compound, space group, system, theory, result, measured
Cs6OCl4, R-3c, +0.8% uniaxial strain along [11-20], GGA-PBEsol, unit cell dimension a 13.13 Å; cell parameter along the c axis 16.49 Å; mass per unit volume 3.846 g cm⁻³; average nearest-neighbor distance 3.054 Å; shortest O–neighbor distance in the first coordination shell 2.813 Å; maximum first-shell O–neighbour separation r_max 2.820 Å, "unstrained Cs6OCl4 (R-3c): a = 13.247, c = 16.58 Å (diffraction)"
TiCrC2, R-3m, -, GGA-PBEsol, unit cell dimension a 2.930 Å; cell parameter along the c axis 14.43 Å; mass per unit volume 5.753 g cm⁻³; average nearest-neighbor distance 2.057 Å; shortest C–neighbor distance in the first coordination shell 2.039 Å; maximum first-shell C–neighbour separation r_max 2.113 Å, -
Hg2SeTe, P-4m2, -, GGA-PBE, unit cell dimension a 4.574 Å; cell parameter along the c axis 6.438 Å; mass per unit volume 7.491 g cm⁻³; average nearest-neighbor distance 2.771 Å; shortest Hg–neighbor distance in the first coordination shell 2.745 Å; maximum first-shell Hg–neighbour separation r_max 2.850 Å, -
Cd3Zn3SSe5, P3m1, -, GGA-PBE, unit cell dimension a 4.174 Å; cell parameter along the c axis 20.66 Å; mass per unit volume 5.116 g cm⁻³; average nearest-neighbor distance 2.515 Å, -
Co3Pd2Ni3, Pm, biaxially strained by +2% in the (001) plane, GGA-PBE, unit cell dimension a 4.576 Å; length of lattice vector b 2.654 Å; cell parameter along the c axis 8.225 Å; mass per unit volume 9.405 g cm⁻³; average nearest-neighbor distance 2.498 Å; shortest Ni–neighbor distance in the first coordination shell 2.449 Å, -
Ti2InC, P63/mmc, biaxially strained by +1.5% in the (11-20) plane, GGA-PBEsol, unit cell dimension a 3.139 Å; cell parameter along the c axis 14.24 Å; mass per unit volume 6.149 g cm⁻³; average nearest-neighbor distance 2.342 Å; shortest C–neighbor distance in the first coordination shell 2.109 Å; maximum first-shell C–neighbour separation r_max 2.131 Å, "unstrained Ti2InC (MAX phase, P63/mmc): a = 3.13, c = 14.06 Å; unstrained Ti2InC (P63/mmc): density = 6.2 g/cm³ (theoretical density from lattice parameters)"
WMoS2Se2, Pm, -, PBE+D3(BJ), unit cell dimension a 5.576 Å; length of lattice vector b 3.219 Å; cell parameter along the c axis 6.455 Å; mass per unit volume 7.510 g cm⁻³; average nearest-neighbor distance 2.445 Å; conventional unit cell angle β 106.7 deg, -
beta-InSe, P63/mmc, -, PBE+D3(BJ), unit cell dimension a 4.020 Å; cell parameter along the c axis 16.71 Å; mass per unit volume 5.504 g cm⁻³; average nearest-neighbor distance 2.655 Å; smallest separation between any indium atom and another atom 2.655 Å, "a = 4, c = 16.62 Å (β, exfoliated flakes, X-ray diffraction), density = 5.55 g/cm³ (hexagonal)"